BaDyFe2O5 (Pmma): calculated and measured properties

Volume: calculated: PBE+U 13.45 Å³/atom; r2SCAN+U 13.01 Å³/atom | experiment: 12.99 Å³/atom (diffraction)